Simulation summary

According to PBEsol, Ni4Pt4Cu [I4/mmm] (+3% biaxial strain in the (110) plane, other dimensions held) has a magnetic moment of 0.4 μ_B/atom. According to r2SCAN+D3(BJ), C9H4Cl3IO [P-1, triclinic] (under an applied pressure of 6 GPa) has a unit-cell edge length a of 3.699 Å, a lattice constant b of 9.577 Å, a c of 12.59 Å, a theoretical density of 2.829 g/cm3, a mean nearest-neighbour (NN) spacing of 1.327 Å and a minimum first-shell coordination distance d_min of Cl of 1.705 Å. When C9H4Cl3IO (P-1) is measured, a = 4.266, b = 10.494, c = 13.381 Å (single crystal, 296 K, single-crystal X-ray diffraction, on the paper's own axes). According to PBEsol, AlZn2LiO4 [I-42m, tetragonal] has an atomic volume of 11 A^3/atom. At the PET-MAD-S 1.6 (machine-learned potential) level, IrIn2 [Fddd] (+3% biaxial strain in the (001) plane) shows an atomic volume of 21 A^3/atom. According to optPBE-vdW, Zn7CaO12 [Im-3, cubic] has a reflectance at 589 nm of 60.73 %, a 589 nm refractive index of 0.889, an extinction coefficient k at 589 nm of 2.343, a 193 nm refractive index of 1.811 and an extinction coefficient k at 193 nm of 0.440. According to AM05, BiTlF6 [R-3] has an elastic constant C13 of 20.56 GPa, an elastic constant C33 of 41.83 GPa, an elastic constant C44 of 24.58 GPa, a Poisson's ratio ν_H in the Hill approximation of 0.261, a longitudinal sound speed in the polycrystalline material of 2.382 km/s and an aggregate shear-wave velocity V_S of 1.354 km/s. According to PBEsol, AuCu2Fe [R-3m, rhombohedral] has a magnetic moment of 0.7 μ_B/atom. According to SCAN, Ga2SSe2 [Immm] (remark: doubtful: it includes the strain energy of another functional's geometry) has a formation enthalpy of -0.4 eV atom⁻¹.